DFT results

r²SCAN gives FeB-type titanium monosilicide in Pnma a bulk modulus K of 155 GPa. r²SCAN predicts that TiReSi in P-62m has a bulk modulus K of 238 GPa. r2SCAN+rVV10 gives LaOBr (lanthanum oxide bromide) in P4/nmm a bulk modulus K of 59 GPa. r²SCAN predicts that BaVO3 in Pm-3m has a bulk modulus K of 187 GPa. r2SCAN+rVV10 gives LiGa2IBr6 in C2 a bulk modulus K of 8 GPa. GGA-PBE gives Ti5ON4 in I4/m a bulk modulus K of 257 GPa. Measurements on SmAlO3 (perovskite, Pnma) find a bulk modulus of 198 GPa (isotropic aggregate). GGA-PBE predicts that rhombohedral samarium monoaluminate has a bulk modulus K of 187 GPa. r²SCAN predicts that LiZnAlF6 in P-31c has a bulk modulus K of 100 GPa. r²SCAN gives WB3P5 in P63mc (spin-paired calculation) a bulk modulus K of 165 GPa. When MoB (I41/amd) is measured, the bulk modulus is 311 GPa (powder, angle-dispersive X-ray diffraction in a diamond anvil cell). GGA-PBE predicts that MoB (molybdenum monoboride) in P-6m2 has a bulk modulus K of 260 GPa. r²SCAN predicts that ScVC2 in P63/mmc has a bulk modulus K of 214 GPa. r²SCAN gives RbFe2Pd2As2 in C2/m a bulk modulus K of 60 GPa. r²SCAN gives half-Heusler HfCoBi in F-43m a bulk modulus K of 136 GPa. r²SCAN gives CaZnSi in P63/mmc a bulk modulus K of 60 GPa. r2SCAN+rVV10 predicts that LaCuGa2 in Cmcm (spin-paired calculation) has a bulk modulus K of 81 GPa. r2SCAN+rVV10 predicts that CaCl2 (calcium dichloride) in P-3m1 has a bulk modulus K of 18 GPa. r²SCAN predicts that AlSbOF4 in Cc has a bulk modulus K of 40 GPa. r²SCAN predicts that CoNiBe4 in P4/mmm has a bulk modulus K of 173 GPa. r²SCAN gives Cr3O4 in I41/amd a bulk modulus K of 173 GPa. r²SCAN gives KHg2-type SrAl2 a bulk modulus K of 47 GPa. r2SCAN+rVV10 predicts that antiperovskite Sc3InC in Pm-3m has a bulk modulus K of 106 GPa. r²SCAN gives IrO3 in R-3c a bulk modulus K of 131 GPa. r2SCAN+rVV10 predicts that CsRhTiO4 in Pmmn has a bulk modulus K of 82 GPa. GGA-PBE predicts that Pt2MnGa in I4/mmm has a bulk modulus K of 180 GPa.